DFT results

* Fe-Co-Ni compound FeCoNi$_{4}$ (space group C2/m, #12), constrained to the FePdNi$_{4}$ lattice: DFT-r2SCAN net magnetization 1.24 μB/atom
* Co-Ga compound Co$_{3}$Ga (space group Pm$\bar{3}$m, #221), (001) in-plane biaxial strain of +2%, no out-of-plane cell relaxation: DFT-r2SCAN net magnetization 1.25 μB/atom
* Fe-Co compound FeCo$_{8}$ (space group I4/mmm, #139), uniaxially strained by +2% along [110]: DFT-HSE06 net magnetization 1.98 μB/atom
* Ta-Fe-Zn compound TaFe$_{4}$Zn (space group F$\bar{4}$3m, #216): DFT-HSE06 net magnetization 1.60 μB/atom
* Sr-Fe-Ga compound SrFe$_{2}$Ga$_{5}$ (space group Immm, #71): DFT-PBEsol net magnetization 0.27 μB/atom
* iridium iron bismuth oxide IrFeBi$_{2}$O$_{8}$ (space group Cmmm, #65): DFT (LDA) net magnetization 0.36 μB/atom
* Mn6S3SeTe2 (space group Cm), on the lattice of Zn6S3SeTe2: DFT (LDA) (remark: doubtful: the cells may differ in a second way, such as a distortion that only some of them made, so their differences needn't come from the stated change) net magnetization 2.05 μB/atom
* FeTeCl7 (space group P1), at 8 GPa: r2SCAN+D3(BJ) net magnetization 0.56 μB/atom
* lanthanum nickel vanadium oxide La$_{2}$NiVO$_{6}$ (space group R$\bar{3}$, #148): DFT-PBEsol (remark: not the ground state) net magnetization 0.25 μB/atom
* NiSr$_{2}$TeO$_{6}$ (space group Immm, #71), parallel spin configuration: PBEsol+U net magnetization 0.20 μB/atom
* L12 Fe3Pt (space group Pm-3m): MVS net magnetization 2.33 μB/atom; vs expt.: saturation moment per atom 2.2 μB (Cu3Au (L1_2) type, ordered, extrapolated to 0 K, magnetization)
* Mn-Pt compound MnPt$_{3}$ (space group P4/mmm, #123): WC (remark: not the ground state) net magnetization 0.91 μB/atom; vs expt.: MnPt3 (Pm-3m): net moment 1.01 μB/atom (give or take 0.08, on a bulk sample)
* PrSCl (space group P4/nmm, #129), +3.6% shear deformation between [110] and [001]: DFT-r2SCAN net magnetization 0.67 μB/atom
* NiCl$_{3}$ (nickel trichloride) (space group R$\bar{3}$, #148): vdW-DF2 net magnetization 0.25 μB/atom
* B20 MnSi (space group P213): DFT-PBEsol net magnetization 0.45 μB/atom; vs expt.: saturation moment per atom 0.2 μB (below Curie temperature)
* Mo2TiVSe8 (space group Pmm2): rVV10 net magnetization 0.05 μB/atom
* NiTiO$_{3}$ (nickel titanium oxide) (space group R32, #155), R32-ordered, unlike-pair fraction 12%: DFT-PBEsol net magnetization 0.35 μB/atom; vs expt.: NiTiO3 (R-3): saturation moment per atom 0.446 μB (in a saturating field, 1.5 K, pulsed-field magnetisation)
* calcium rhodium zinc oxide Ca$_{2}$RhZnO$_{6}$ (space group C2/m, #12), at 2.5 gigapascals: DFT (LDA) net magnetization 0.19 μB/atom
* PdCo$_{2}$SiO$_{4}$ (space group Fmm2, #42): r2SCAN+rVV10 net magnetization 0.75 μB/atom
* hafnium cobalt boride Hf$_{2}$Co$_{6}$B (space group Fm$\bar{3}$m, #225), under biaxial strain of +1.5% in the (001) plane: WC net magnetization 0.27 μB/atom
* MnAlGe (space group Pmmn), spins up-down-up-down: DFT (LDA) net magnetization 0.00 μB/atom; vs expt.: MnAlGe (Cu2Sb type, P4/nmm): saturation moment per atom 0.567 μB
* Fe2Pd2Ni3 (space group C2/m), +1.6% biaxial strain in the (001) plane: SOGGA net magnetization 1.19 μB/atom
* Cu2CrGaO4 (space group P-3m1), spins up-up-down: PBEsol+SOC net magnetization 0.12 μB/atom
* tantalum iron boride TaFe$_{2}$B$_{4}$ (space group Immm, #71): DFT-PBEsol net magnetization 0.26 μB/atom
* Fe8Co4SnGe3 (space group P-43m): DFT-HSE06 net magnetization 1.86 μB/atom
* MnIn2SnO6 (space group R3), +3% biaxial strain in the (10-10) plane: DFT-r2SCAN net magnetization 0.50 μB/atom
* Mn3Fe9NiPt2 (space group Cm): DFT-PBEsol (remark: doubtful) net magnetization 1.03 μB/atom
* ruthenium indium oxide RuInO$_{4}$ (space group P2$_{1}$/c, #14): DFT-PBEsol net magnetization 0.16 μB/atom
* Co-Cu-Fe-Ni compound Co$_{6}$Cu$_{2}$FeNi (space group Amm2, #38), constrained to the Co$_{6}$Pd$_{2}$FeNi lattice: DFT-PBEsol net magnetization 1.31 μB/atom
* Mn2CoGe (space group P4/mmm): DFT-HSE06 (remark: doubtful: it relaxed to a cell whose proportions differ from the given one's by over 8%) net magnetization 2.57 μB/atom; vs expt.: Mn2CoGe (F-43m): saturation moment per atom 0.7475 μB (polycrystal, 5 K, SQUID)
* indium nickel fluoride InNiF$_{6}$ (space group R$\bar{3}$, #148), alternating spin-up and spin-down (10$\bar{1}$1) planes: DFT-r2SCAN net magnetization 0.00 μB/atom
* Mn-Rh-Cu compound MnRh$_{2}$Cu$_{6}$ (space group C2/m, #12): DFT-r2SCAN net magnetization 0.48 μB/atom